DFT results

CsClF (I4/mmm) was studied in SOGGA (remark: doubtful), where its directionally averaged hole effective mass (harmonic mean) equals 5.402 m0.

Mg7Sc7P2Se12 (P1, #1) (intermediate pair) was studied in MACE-MPA-0 (machine-learned potential), where its E_int of the pair (< 0 for attraction) equals 0.131 eV.

Sc substituting for Ti in TiV5Pd2 (P-4m2) (1 in 4) was studied in r2SCAN+SOC, where its electronic DOS in a window of about ±0.4 eV centered on the Fermi energy equals 1.102 states/eV per atom.

Within PBEsol, the (100) surface of La2Pd2Te (P4/mbm) (7.8 Å film) is found to have an average distance from each atom to its closest neighbor of 2.868 Å, an extent of the slab's atomic coordinates along the surface normal of 6.079 Å and a minimum atomic pair distance r_min of 2.716 Å.

MnP-type PdSi (Pnma, #62) was studied in HSE06, where its electronic DOS in a window of about ±0.4 eV centered on the Fermi energy equals 0.225 states/eV per atom.

A 2D sheet of Cu2ZrS3 (P21/m, #11) (N = 2 layers) was studied in r2SCAN+D3(BJ) (remark: doubtful: the cells may differ in a second way, such as a distortion that only some of them made, so their differences needn't come from the stated change), where its electron affinity χ equals 4.6 eV.

Within r²SCAN, the (001) surface of TaNO (C2/m) (6.4 Å film) is found to have a calculated E_g of 2.3 eV. Experiment gives bulk TaNO (C2/m) a band gap of 2.03 eV (powder, optical).

The (110) surface plane of Cu4Zn4Al (I4/mmm, #139) (d_slab = 11.0 Å) was studied in HSE06 (remark: doubtful), where its workfunction equals 4.3 eV.

Zr substituting for La in LaRh2Cu4 (I4/mmm) (1 in 4) was studied in PET-OMAD-S (machine-learned potential), where its substitution energy E_sub equals 0.2 eV.

Within r²SCAN, the (010) surface of Sc4BBrCl4 (C2/m) (3.6 Å film) is found to have an E_vac − E_VBM of 3.1 eV.

Within r2SCAN+D3(BJ), a neutral S-site vacancy (site 3 of 5) in TiSn3S5Se3 (P1, #1) (24-site supercell) is found to have an average outward displacement of the defect's nearest neighbors of 0.042 Å and a largest displacement of a host atom of 0.519 Å.

The (110) surface plane of MgIrZn (I4mm, #107) (d_slab = 17.8 Å) was studied in HSE06, where its workfunction equals 4.3 eV.

Within HSE06, Hf6GaBi2 (P-62m, #189) is found to have a bulk modulus B_0 of 115 GPa.

Within HSE03, RuAlGa (Fdd2) is found to have a calculated E_g of 0.4 eV.

Within r²SCAN, a neutral Cu vacancy (site 3 of 4) in Pt2NiCu5 (Pmmm) (32-atom cell) is found to have an average outward displacement of the defect's nearest neighbors of -0.021 Å and a largest displacement of a host atom of 0.028 Å.

The (001) surface plane of Ni2PtF8 (C2/m, #12) (d_slab = 12.5 Å) was studied in LDA+U (remark: not the ground state), where its maximum spin magnetic moment on a single atom equals 1.790 Bohr magnetons.

Within PBEsol, a neutral O vacancy (3-fold site) in AgInSeO5 (C2/c) (32-atom cell, from the pure elements) is found to have a defect formation energy of 2.4 eV.

Within SevenNet-0 (machine-learned potential), Ca8Y (I4/mmm, #139) is found to have an elastic stiffness coefficient c44 of 9.51 GPa, a Poisson's ratio (Hill) of 0.320, a longitudinal sound velocity v_l (polycrystalline) of 3.865 km s⁻¹, a transverse wave speed c_T in a polycrystalline solid of 1.987 km s⁻¹ and a Debye temperature from elastic wave velocities of 192.7 K.

A neutral He interstitial in SrAs (P-6m2) (32-atom cell, As-rich) was studied in r2SCAN+D3(BJ), where its defect formation energy equals 0.4 eV.

CsSnF2Br (Cm) was studied in BEEF-vdW (remark: doubtful), where its electron band mass equals 0.62 m0.

Te-site As (site 1 of 7) in Bi3Sb3S2Te7 (P1, #1) (1 of 14 replaced) was studied in r2SCAN+D3(BJ) (remark: doubtful: it includes the strain energy of another functional's geometry), where its substitution energy E_sub equals 1.0 eV.

Li2Bi2ZrO4Se2 (I4/mmm) was studied in r²SCAN, where its cell volume per atom equals 16 Å³ per atom.

cubic CaF2 was studied in HSE06, where its a-axis length equals 5.478 Å, its calculated density equals 3.155 g cm⁻³, its average distance from each atom to its closest neighbor equals 2.372 Å and its mean separation ⟨d⟩ between fluorine and its 4 closest neighbors equals 2.372 Å. In the lab, it shows a = 5.45 Å and a density of 3.18 g/cm³ (CaF2 type).

Within HSEsol, the (010) surface plane of KTlO (C2/m, #12) (d_slab = 5.4 Å) is found to have a calculated E_g of 1.5 eV.

CaAg2SiSe4 (I222) was studied in SevenNet-0 (machine-learned potential), where its E_f equals -0.7 eV/atom.

A neutral S vacancy (site 2 of 3) in a sheet of ZnPS3 (30-atom cell) was studied in r²SCAN (remark: doubtful), where its E_vac − E_VBM equals 6.7 eV.

Within HISS, Pb3S2Te (C2/c, #15) is found to have a calculated E_g of 1.1 eV.

As-site Co in famatinite-type Cu3AsSe4 (1 of 4 replaced) was studied in MACE-MPA-0 (machine-learned potential), where its substitution energy E_sub equals 0.1 eV.

RbBaHgBi (F-43m, #216) was studied in PBEsol, where its cell volume per atom equals 37 Å³ per atom.

The (10-10) surface of YPd2Si (P63/mmc) (14.7 Å film) was studied in r²SCAN, where its electronic DOS in a window of about ±0.2 eV centered on the Fermi energy equals 0.453 states/eV per atom.

Within PBEsol, the (11-20) surface plane of ordered YTe0.5Se0.5 (P63/mmc, #194) (d_slab = 4.1 Å) is found to have an electronic DOS in a window of about ±0.2 eV centered on the Fermi energy of 0.767 states/eV per atom.

NbTiS2Se2 (C2/m, #12) was studied in LDA, where its electronic DOS in a window of about ±0.4 eV centered on the Fermi energy equals 0.446 states/eV per atom.